Calculations on Nb2Ru3IrCo2 in Pmm2 with SevenNet-0 (machine-learned potential) yield a cell volume per atom of 14.1 Å³/atom.
Calculations on Bi₃InS₂Te₄ in R3m, no. 160 with PET-OMat-S+D3(BJ) (machine-learned potential) yield a cell volume per atom of 29.6 Å³/atom.
With r2SCAN+D3(BJ), we obtain for PtNb₂Se₆ in C2/m, no. 12 (-1.6% biaxial strain in the (010) plane) a cell volume per atom of 21.4 Å³/atom.
Calculations on AgMn2GaTe4 in I-42m with DFT-PBEsol (remark: not the ground state) yield a cell volume per atom of 29.8 Å³/atom.
Calculations on HfTi₂CrC₄ in C2/m, no. 12 with DFT-r2SCAN yield a cell volume per atom of 10.4 Å³/atom.
Calculations on YPd2Pb2 in I4/mmm with r2SCAN-L yield a cell volume per atom of 24.2 Å³/atom.
With DFT-PBEsol, we obtain for ordered Ga₀.₂₅In₀.₇₅P₀.₅Sb₀.₅ in Amm2, no. 38 a cell volume per atom of 28.3 Å³/atom.
Calculations on Au₂Se in Pn3̄m, no. 224 with PET-OMAD-S (machine-learned potential) yield a cell volume per atom of 27.7 Å³/atom.
Calculations on L12 CoPt₃ (+1% biaxial strain in the (110) plane) with PET-OMat-S (machine-learned potential) yield a cell volume per atom of 14.8 Å³/atom. Measurements on unstrained CoPt3 (Pm-3m) find a volume of 14.06 Å³/atom (diffraction).
Calculations on PtNiCu₂Al₆ in P3m1, no. 156 (+1% biaxial strain in the (0001) plane) with DFT-r2SCAN yield a cell volume per atom of 14.9 Å³/atom.
Calculations on Ta₄Mo₃ in I4/mmm, no. 139 (+2% uniaxial strain along [100]) with PET-MAD-S 1.6 (machine-learned potential) yield a cell volume per atom of 17.2 Å³/atom.
Calculations on V₃Se₄ in P1̄, no. 2 (-1.5% uniaxial strain along [001]) with PET-OMat-S (machine-learned potential) yield a cell volume per atom of 17.9 Å³/atom. In experiments on unstrained V3Se4 (C2/m), the volume is 18.24 Å³/atom (diffraction).